Computed values

Experimentally, Pd (Fm-3m) has a volume of 14.71 Å³/atom (diffraction). revPBE predicts that fcc Pd has a mean atomic volume of 15.6 Å3/atom.
DFT (PBEsol) gives ordered Al0.5Ga0.5P (space group P-4m2) (1 + 1 superlattice) a compression modulus of 87 GPa.
SevenNet-0 (machine-learned potential) predicts that AgAuYTlO4 (space group P3m1) (1 + 1 superlattice) has an isotropic shear modulus μ (Hill approximation) of 19.40 GPa, an E_Hill of 54.44 GPa and a highest Γ-point phonon frequency of the simulation cell of 633.9 1/cm.
PET-MAD-S 1.6+D3(BJ) (machine-learned potential) gives ordered Ba0.5Sr0.5F2 (space group P4/nmm) (2 + 2 superlattice) a mean atomic volume of 17.8 Å3/atom.
PBEsol+D3 predicts that In2MgZnSi2N6 (space group P1) (1 + 1 superlattice) has a calculated band gap of 1.82 eV.
PBE+D3(BJ) gives Al2B2N2AsP (space group P-6m2) (3 + 3 superlattice) a mean atomic volume of 14.5 Å3/atom.
PBEsol+D3(BJ) gives a free-standing 2D crystal of BiSbTe3 (two layers, parallel, Te over a deeper Te) a calculated minimum direct band gap of 0.512 eV.
DFT (PBE) predicts that Ta2NbVC2 (space group P3m1) (1 + 1 superlattice) has a calculated band gap of 0.00 eV.
DFT (PBE) gives Nb2MoWS2Se6 (space group Pm) (2 + 2 superlattice) a calculated band gap of 0.00 eV.
r2SCAN+rVV10 predicts that a sheet of NbS2 has a density of states N(E) averaged over approximately EF ± 0.2 eV of 0.873 states/eV per atom.
Experimentally, Fe0.5Ni0.5 (alloy, Fm-3m) has a saturation moment per atom of 1.65 μB (magnetisation). DFT (r2SCAN) predicts that NiFe (space group P-6m2) has a magnetic moment per atom of 1.71 μ_B/atom.
PET-OMat-S (machine-learned potential) gives CoPd2Ni2 (space group R3m) a formation energy of 0.07 eV per atom.
PBE+D3(BJ) gives ZrSnSe2S2 (space group P2/m) (2 + 2 superlattice) a formation energy of -0.91 eV per atom.
DFT (PBE) predicts that FeRuCo2Ni2 (space group Pm) (1 + 1 superlattice) has a formation energy of 0.09 eV per atom.
hybrid DFT (HSE06) predicts that a free-standing 2D crystal of LaLuGeI2 (two layers, parallel, I over Lu) (remark: doubtful: the run may have ended in a false, metastable or unconverged electronic or spin state) has an E_vac − E_CBM of 4.15 eV.
PET-OMAD-S (machine-learned potential) predicts that Hg2MgZnSe2Te2 (space group Pmm2) (1 + 1 superlattice) has a mean atomic volume of 29.4 Å3/atom.
PBE+D3(BJ) gives SnCl4 (space group P2/c) a formation energy of -1.02 eV per atom.
DFT (PBE) gives Mg3S2Se (space group P-3m1) a formation energy of -1.36 eV per atom.
HSE06@PBE gives a sheet of InGaSSe a calculated band gap of 2.09 eV.
DFT (r2SCAN) predicts that rutile VO2 (space group P42/mnm) has a density of states N(E) averaged over approximately EF ± 0.4 eV of 0.445 states/eV per atom, a spin polarization near the Fermi level of 99.97 % and a maximum site-projected spin moment of 0.915 μB.
PET-MAD-S 1.6+D3(BJ) (machine-learned potential) gives Sb4S2TeSeI4 (space group Pm) (2 + 2 superlattice) a mean atomic volume of 32.0 Å3/atom.
DFT (PBE) gives MgCd3Se2S2 (space group P-42m) (2 + 2 superlattice) a me* of 0.13 m0.
DFT (PBE) predicts that TiCrN2 (space group P4/mmm) (1 + 1 superlattice) has a magnetic moment per atom of 0.60 μ_B/atom.
PBE+D3 gives ZnPbHg2S2Te2 (space group P3m1) (1 + 1 superlattice) (remark: doubtful: the gap is so narrow that the bands may be inverted) a direction-averaged hole mass mh (harmonic mean) of 0.383 m0.